First-principles data

As measured, Ga2O3 (R-3c) has a = 4.982, c = 13.433 Å (powder) and a density of 6.44 g/cm³ (alpha). PBEsol predicts that alpha-gallium oxide [R-3c, rhombohedral] has an a-axis lattice constant of 5.006 angstrom, a c of 13.46 angstrom, a ρ_calc of 6.394 g/cc, an average nearest-neighbor distance ⟨d_NN⟩ of 1.932 angstrom, a smallest first-neighbour distance of gallium of 1.932 angstrom and a maximum first-shell Ga–neighbour separation r_max of 2.081 angstrom.
vdW-DF-cx predicts that Ta2VN3 [P-6] has a V/N of 10.6 Å³ per atom.
LDA predicts that CuIn2Al3O8 [Cm] (-1% biaxial strain in the (001) plane) has a N(E) within ~0.4 eV of E_F of 0.101 states/eV per atom, an energy difference ΔE with respect to the unstrained lattice of 1.936 meV/atom and an average in-plane normal stress (+ tensile, − compressive) of -2.688 GPa.
PET-OMat-S (machine-learned potential) gives Ta2V3CN4 [P3m1, trigonal] (biaxially strained by +2.4% in the (10-10) plane) a V/N of 10.1 Å³ per atom.
In experiments on SbTaO4 (phase not stated), the band gap is 3.7 eV (powder). PBE predicts that SbTaO4 [I-4m2, tetragonal] has a calculated energy band gap of 0.63 eV.
revPBE predicts that an ultrathin sheet of carbon (+2% in-plane uniaxial strain perpendicular to the shortest lattice vector) (remark: doubtful: the k-mesh, or the interpolation on it, may be too coarse) has an energy difference ΔE with respect to the unstrained lattice of 9.009 meV/atom and a uniaxial stress as force per unit width (positive for tension) of 6.243 N/m.
PET-OMat-S (machine-learned potential) predicts that TiSi2C3 [P3m1, trigonal] (+2% [0001] uniaxial strain) has an energy difference ΔE with respect to the unstrained lattice of 4.929 meV/atom and a uniaxial stress (+ tensile, − compressive) of 7.061 GPa.
LDA predicts that titanium diselenide [Fm-3m, cubic] (under 2 GPa pressure) has a net spin moment of 0.11 μB per atom.
GW (G₀W₀@PBEsol) predicts that ordered ZnS0.25Se0.75 [P3m1, trigonal] has a calculated E_g (direct) of 2.311 eV.
PBE gives potassium lead tribromide [Pm-3m, cubic] (under 2 GPa pressure) an a-axis lattice constant of 5.784 angstrom, a ρ_calc of 4.171 g/cc, an average nearest-neighbor distance ⟨d_NN⟩ of 3.132 angstrom and an average K-site bond length (12 nearest neighbors) of 4.090 angstrom.
PET-MAD-S 1.6 (machine-learned potential) gives InCu3O2 [P2, monoclinic] (under biaxial strain of +3.6% in the (001) plane, other dimensions fixed) an energy difference ΔE with respect to the unstrained lattice of 17.46 meV/atom and an average in-plane normal stress (+ tensile, − compressive) of 4.481 GPa.
In the lab, SiO2 (quartz, P3121) shows a band gap of 9.0 eV (approximate). HSE06@PBE gives orthorhombic tridymite (SiO2) [C2221] a calculated energy band gap of 7.41 eV.
When NaSbO3 (R-3) at ambient pressure is measured, the volume is 12.92 Å³/atom (diffraction). LDA gives NaSbO3 [P4/mbm] (at 8 GPa) a V/N of 10.8 Å³ per atom.
PBE+U predicts that Na3Mn2PdO6 [C2/m] has an a-axis lattice constant of 5.570 angstrom, a b lattice parameter of 9.222 angstrom, a c of 5.757 angstrom and a conventional unit-cell parameter β of 110.5 degrees.
PBEsol gives Pt3Ta2Se8 [Pbam] (-3% biaxial strain in the (001) plane) a V/N of 21.2 Å³ per atom.
GFN1-xTB (tight binding) predicts that B6N5P [Cm, monoclinic] has a V/N of 10.6 Å³ per atom.
LDA predicts that Zn2Cd4SeTe5 [Pmm2, orthorhombic] (biaxially strained by +0.8% in the (010) plane) has a m_h* (harmonic average over directions) of 0.119 m0.
PBEsol gives In2GaAlSb4 [P3m1, trigonal] (remark: without LO-TO splitting) a highest phonon wavenumber at q = 0 (without LO–TO splitting) of 307 cm⁻¹.
LDA predicts that HgMgSeTe [R3m, rhombohedral] (remark: doubtful: the gap is so narrow that the bands may be inverted) has a m_h* (harmonic average over directions) of 0.086 m0.
When AgAlTe2 (I-42d) is measured, the volume is 29.31 Å³/atom (diffraction). PBE+D3 gives silver aluminum telluride [Amm2, orthorhombic] a V/N of 27.0 Å³ per atom.
GLLB-SC predicts that CdHgZn2S4 [P3m1, trigonal] (biaxially strained by -2% in the (0001) plane) has a calculated E_g (direct) of 1.615 eV.
r2SCAN gives PtNiV2O6 [Pbam] a max. atomic spin moment m_s of 1.630 μB.
PET-OMAD-S (machine-learned potential) gives PdCd3 [Pm-3m, cubic] (+1.5% [001] uniaxial strain) a V/N of 18.1 Å³ per atom.
MACE-MPA-0 (machine-learned potential) gives Sr2PdO3 [Immm] (+0.75% biaxial strain in the (100) plane) an energy difference ΔE with respect to the unstrained lattice of 1.345 meV/atom and an average in-plane normal stress (+ tensile, − compressive) of 1.816 GPa.